When TaNbCo4 [F-43m] (no spin) is calculated with PBE (remark: doubtful: it includes the strain energy of another functional's geometry), the energy relative to the ferromagnetic start is 0.35 meV per Co atom. When rhombohedral LaBiFe2O6 [R32] is calculated with PBEsol, the lattice constant a is 5.461 Å, the lattice constant c is 13.01 Å, the density is 8.239 g/cm³, the mean distance to the nearest neighbour is 2.031 Å, the shortest distance from O to its first shell of neighbours is 1.932 Å and the longest distance from O to its first shell of neighbours is 1.952 Å. As measured, ZnO (P63mc) has a highest zone-centre phonon of 552 cm⁻¹ (the silent B1 mode, at 10 K, by inelastic neutron scattering, on a single crystal). When wurtzite ZnO is calculated with PBE (remark: without LO-TO splitting), the highest zone-center phonon frequency is 511 cm-1. We ran rSCAN on Sr2MgGe2O7 melilite (-0.5% uniaxial strain along [001]) and found that its mean electron effective mass is 0.42 m_e. In the lab, PtSn (P63/mmc) shows a formation enthalpy of -117 kJ/mol (NiAs type, 298 K). When niggliite (PtSn) is calculated with r2SCAN, the formation energy is -0.64 eV/atom. When a two-dimensional (2D) nanosheet of SnSe2 is calculated with GLLB-SC, the theoretical smallest direct gap is 1.853 eV. When trigonal Ag2Pd7Sn3 [P3m1] is calculated with MACE-MPA-0 (machine-learned potential), the lowest optical phonon at the zone centre (negative if imaginary) is 31.34 cm⁻¹. We ran PBE+D3(BJ) on PbPtS4 [P-3m1] and found that its volume is 20.1 Å³/atom. When trigonal HfTi2CN2 [P3m1] is calculated with PET-OMat-S (machine-learned potential), the elastic constant C44 is 171.3 GPa, the Poisson's ratio (Hill average) is 0.234, the longitudinal speed of sound in a polycrystal is 7.561 km/s, the transverse speed of sound in a polycrystal is 4.457 km/s and the elastic Debye temperature is 669.8 K. We ran Stillinger-Weber (force field) on tetragonal Hg4ZnTe5 [I-4m2] (remark: without LO-TO splitting) and found that its highest zone-center phonon frequency is 256 cm-1. We ran r2SCAN on orthorhombic Mo3C [Pnma] and found that its formation energy is 0.02 eV/atom. When orthorhombic TaNb2P3 [Fdd2] (-0.75% biaxial strain in the (001) plane) is calculated with PBEsol, the theoretical band gap is 0.00 eV.